Simulation summary

crystal, symmetry, functional, highest magnetic moment on any atom [Bohr magnetons], magnetisation μ0M [T], energy change from FM to the most stable non-FM ordering [meV per magnetic atom], lab value
Na2VCl6, R-3, r2SCAN+rVV10, 0.95, 0.06, 1, -
MnBi2Se4, "C2/m, No. 12", r2SCAN+rVV10, 4.38, 0.00, -14, "ordered moment = 3.45 μB (single crystal, for Mn, 4.2 K, single-crystal neutron diffraction)"